Calculations on Cd3Hg3Se2Sn2Te6 in P1 with DFT-HSE06 yield a V/N of 33.3 Å³ per atom.
Calculations on Ga4AsSb3 in I-42m with revTPSS yield a V/N of 27.2 Å³ per atom.
As measured, CdTe (F-43m) at ambient pressure has a volume of 34.01 Å³/atom (diffraction). Calculations on CdTe in P63/mmc (at 4 GPa) with DFT-r2SCAN yield a V/N of 31.4 Å³ per atom.
Calculations on Zr3PdNi3P4 in Pm with DFT-PBEsol yield a V/N of 14.9 Å³ per atom.
Calculations on WMoO6 in P4/mmm with SevenNet-l3i5 (machine-learned potential) yield a V/N of 14.3 Å³ per atom.
With DFT-PBEsol, we obtain for NiSi5TaTi in P4/mmm a V/N of 13.5 Å³ per atom.
With SevenNet-0 (machine-learned potential), we obtain for CdPb3S3Se in R3m a V/N of 26.0 Å³ per atom.
With GAM, we obtain for GeHf4In in Cmmm a V/N of 20.9 Å³ per atom.
With DFT (LDA), we obtain for FeSi in P63/mmc (starting prototype: wurtzite) (remark: doubtful) a V/N of 14.5 Å³ per atom.
With DFT-r2SCAN, we obtain for Al8Mo4U in I4/mmm (remark: doubtful: the cell isn't fully relaxed) a V/N of 16.9 Å³ per atom.
With DFT-PBEsol, we obtain for NiPtW2 in Pmmm a V/N of 14.1 Å³ per atom.
Calculations on MoSi2-type AlCr2 with HSEsol yield a V/N of 11.9 Å³ per atom.
With DFT-r2SCAN, we obtain for Co2Hf3Si5Zr2 in Pmm2 a V/N of 18.6 Å³ per atom.
Calculations on Co3IrN in Pm-3m with DFT-r2SCAN (remark: doubtful) yield a V/N of 10.7 Å³ per atom.
Calculations on P3Cl14Br in I4/m (-3% uniaxial strain along [110]) with DFT-HSE06 yield a V/N of 28.3 Å³ per atom.
With DFT-PBEsol, we obtain for Cd3S2Se4Zn3 in P3m1 a V/N of 24.1 Å³ per atom.
Experiment gives Ca2IP (R-3m) a volume of 29.75 Å³/atom (diffraction). With DFT-PBEsol, we obtain for Ca2IP in P3m1 a V/N of 31.8 Å³ per atom.
With r2SCAN+D3(BJ), we obtain for Bi3Ca7O2 in I4/mmm (+2.4% (001) biaxial strain) a V/N of 25.0 Å³ per atom.
Calculations on Pt2S2Se4V in P3m1 (spin-unpolarized) with rev-vdW-DF2 yield a V/N of 19.9 Å³ per atom.
Calculations on CoIn2S4 in I-4 with MACE-MPA-0 (machine-learned potential) yield a V/N of 24.6 Å³ per atom.
Calculations on HfMgO3 in P4mm with DFT-PBEsol yield a V/N of 13.4 Å³ per atom.
With SevenNet-l3i5 (machine-learned potential), we obtain for Mo5Ti2 in I4/mmm a V/N of 15.9 Å³ per atom.
With MACE-MPA-0 (machine-learned potential), we obtain for Be2STe3Zn2 in Pmm2 (under 0.5 GPa) a V/N of 23.7 Å³ per atom.
With AM05, we obtain for N6S2TeTi6 in P-31m a V/N of 12.7 Å³ per atom.
Calculations on Pt2Se8SnV in P2/m with rVV10 yield a V/N of 23.1 Å³ per atom.
Calculations on As2CsMg4P in P4/mmm with DFT-PBEsol yield a V/N of 25.7 Å³ per atom.
Calculations on BaF6RbRh in F-43m with DFT-HSE06 yield a V/N of 16.1 Å³ per atom.
Measurements on unstrained Cu2GeHgS4 (I-42m) find a volume of 19.84 Å³/atom (diffraction). Calculations on stannite Cu2GeHgS4 in I-42m (-2% strain applied along the [100] axis) with r2SCAN+D3(BJ)+SOC yield a V/N of 19.4 Å³ per atom.
Calculations on Ca2GeTe4 in P21/m with DFT-PBEsol yield a V/N of 30.9 Å³ per atom.
With PET-MAD-S 1.6 (machine-learned potential), we obtain for AuCu3Sn4 in P-3m1 (-1% strain applied along the [11-20] axis) a V/N of 19.7 Å³ per atom.
With DFT-PBEsol, we obtain for C4Cr2NbTa in P2/m a V/N of 9.7 Å³ per atom.
Calculations on Cr7FeMo4Ta2V2 in I-42m with SevenNet-l3i5 (machine-learned potential) yield a V/N of 13.7 Å³ per atom.